Simulation summary

rigid-ion Morse (force field) predicts that LiNbO3-type ZnGeO3 (space group R3c) has a volume per atom of 9.4 Å^3/atom.

DFT (PBE) gives CsW2O6 (space group Fd-3m) (+2% biaxial strain in the (001) plane) (remark: doubtful: the average over energy may be far from the value at the Fermi level itself, and can even change the other way) a near-Fermi-level density of states (DOS, window half-width ≈ 0.4 eV) of 0.505 states/eV per atom.

PW91 gives AlBN2 (space group P3m1) an electron band mass of 0.50 m0.

Experimentally, MgO (rocksalt, Fm-3m) has a highest zone-centre phonon of 396.5 cm⁻¹ (single crystal, 295 K, infrared reflectance). DFT (PBE) gives sodalite-type MgO (remark: without LO-TO splitting) a maximum zone-center phonon frequency (no LO-TO splitting) of 671 cm⁻¹.

rigid-ion Morse (force field) gives orthorhombic ordered Sn0.5Ge0.25Si0.25O2 (space group #65) a volume per atom of 10.4 Å^3/atom.

PET-OMat-S (machine-learned potential) predicts that tetragonal ordered AlAs0.5Sb0.5 (space group #115) (remark: without LO-TO splitting) has a maximum zone-center phonon frequency (no LO-TO splitting) of 348 cm⁻¹.

GW (G0W0@PBE) gives monoclinic HfSSe (space group #12) (applied [010]–[100] shear of +1.2%) a calculated bandgap energy of 1.07 eV.

PBE0@PBE predicts that rhombohedral Na2Ba6BiSbO12 (space group #148) has a calculated bandgap energy of 4.64 eV.